Calculated properties

C5H6N2O4 [P-1, No. 2], P = 1.5 GPa / r2SCAN+D3(BJ)-ATM / V/N: 8.6 Å³ per atom; vs measured: C5H6N2O4 (P-1) at ambient pressure: volume = 9.88 Å³/atom (293 K, diffraction)
carbon ditelluride [Pbcn, No. 60] / DFT (LDA) (remark: doubtful) / CBM effective mass: 0.66 m₀
Ti-Fe-Al compound Ti2Fe3Al [P4/mmm, No. 123], in the V2Fe3Al lattice / MGGAC (remark: doubtful: the average over energy may be far from the value at the Fermi level itself, and can even change the other way) / D(E) averaged from about 0.2 eV below to about 0.2 eV above EF: 0.509 states/eV per atom
LiAcFeH6 [P3m1], -1.5% uniaxial strain along [0001] / DFT-HSE06 / theoretical electronic band gap: 2.81 eV
BaPdS2 [Cmcm] / DFT-r2SCAN / theoretical minimum direct band gap: 0.411 eV
Pt-Pd-Ni-Ga compound PtPdNiGa [Pmmm, No. 47] / DFT-r2SCAN / D(E) averaged from about 0.2 eV below to about 0.2 eV above EF: 0.593 states/eV per atom / Fermi-surface average of vF: 3.248 10⁵ m/s / electron spin polarization in an energy window around EF: -59.39 % / maximum site-projected spin moment: 0.671 Bohr magnetons
Nb-Cr-Ir compound NbCrIr6 [P4/mmm, No. 123] / DFT-PBEsol / ΔEf: -0.39 eV per atom
Ti-Cu-Al compound Ti2Cu3Al [Cmmm, No. 65] / optB88-vdW / D(E) averaged from about 0.2 eV below to about 0.2 eV above EF: 0.745 states/eV per atom / electron spin polarization in an energy window around EF: 5.34 % / maximum site-projected spin moment: 0.506 Bohr magnetons
tin germanide (Sn3Ge) [I-42d, No. 122] / rMS-RPBEl / D(E) averaged from about 0.2 eV below to about 0.2 eV above EF: 0.505 states/eV per atom
hexagonal close-packed aluminum, +0.8% uniaxial deformation along [0001] / EAM (force field) / V/N: 17.1 Å³ per atom; vs measured: unstrained Al (Fm-3m): volume = 16.41 Å³/atom (diffraction)
C10H6Cl2N2O4 [P-1, No. 2], under biaxial strain of +2% in the (001) plane / r2SCAN+D3(BJ) / theoretical minimum direct band gap: 1.606 eV
Rb2CaSnTe4 [I-42m] / PET-OMAD-S+D3(BJ) (machine-learned potential) / lowest zone-centre optic mode frequency (negative when imaginary): 42.00 1/cm